Computed values

Compound; Symmetry; System; Functional; Computed band-gap energy [eV]; experimental value
tetragonal CdZn3S4; P-4m2; -; HSE06; 2.98; Cd0.25Zn0.75S (alloy, P63mc): band gap = 3.2 eV (film, optical absorption)
monoclinic Pb3Ti2SnO9; Cm; -4.5% uniaxial strain parallel to [001]; HSEsol; 3.42; -
monoclinic Li7Mg5Ni4Ag2; Cm; +1% biaxial strain parallel to (001); HSEsol; 0.00; -
rhombohedral Co3Ni2AgSb6; R-3; -; OFR2; 0.00; -